Crystal; Space group; System; Method; Remark; Ionisation energy [eV]; experiment
ordered Zr0.25Ti0.75O2; Cmmm; (100) face, 9.7 Å film; DFT-HSE06; -; 8.38; -
S2Si; P42/nmc; 2D form, 3 layers; rSCAN; -; 5.91; -
alpha-PbO2-type GeO2; Pbcn; (010) surface, 5.4 Å film; WC; -; 7.57; -
Au2O3; Fdd2; (010) face, 12.8 Å film; DFT-PBE; -; 6.58; -
O4SiZr; I-4m2; (100) face, 9.3 Å film; DFT-r2SCAN; -; 5.60; -
zinc blende GaN; F-43m; (110) face, 15.9 Å film; optB86b-vdW; -; 5.97; "GaN (P63mc): ionisation energy 7.5 eV (p-type; sum of electron affinity and band gap)"
Al2B3N5; C2; (100) face, 9.4 Å film; DFT-PBE; -; 5.67; -
HfSeTe; -; 2D form; DFT-HSE06; -; 4.81; -
ordered Sc0.5Ga0.5N; Fd-3m; (001) face, 10.9 Å film; DFT-PBE; -; 4.26; -
As2Se3; C2/m; 2D form, 2 layers; HSE03; doubtful: the step to a band edge, which was taken from another method's bands, may not hold here; 5.47; -
zinc-blende InP; F-43m; (110) surface, 8.2 Å film; DFT (LDA); -; 5.37; ionisation energy 5.69 eV ((110) face, photoelectric threshold)
GaN3Sc2; P-3m1; (10-10) face, 5.4 Å film; DFT-PBEsol; -; 5.24; -
ordered Cs0.5Rb0.5Cl; P-3m1; (10-10) face, 16.0 Å film; DFT-PBEsol; -; 6.28; -
O2Si; Pna21; (100) face, 10.3 Å film; DFT-PBE; -; 6.98; O2Si (amorphous): ionisation energy 9.4 eV
Pb6S5Se; P-3m1; (10-10) surface, 3.7 Å film; LAK; -; 4.67; -
MnP2GeSe6; C2; sheet, 2 layers; rev-vdW-DF2; -; 5.16; -
AlAs2Ga2Sb; Cm; (010) face, 6.3 Å film; HSE06@PBE; -; 5.30; -
AlIn2NSb2; P3m1; (11-20) face, 4.1 Å film; DFT-PBEsol; -; 5.19; -
scrutinyite-type O2Sn; -; (100) face, 9.6 Å film; DFT-PBE; -; 7.91; O2Sn (P42/mnm): ionisation energy 8.6 eV
BiSbSe2Te; R-3m; sheet, 2 layers; DFT-HSE06; -; 5.73; -
tetragonal LaO4V; I41/amd; (100) face, 11.3 Å film; DFT-HSE06; -; 8.02; -
CdI2-type O2Pt; -; 2D form, 5 layers; DFT (LDA); -; 7.25; -
MoS6W2; -; 2D form; PBEsol0; -; 6.59; -
AlN; -; (10-10) face, 8.1 Å film; HSE06@PBE; -; 6.52; AlN (P63mc): ionisation energy 9.5 eV (air-exposed epitaxial film, unchanged after sputter and anneal, synchrotron ARUPS)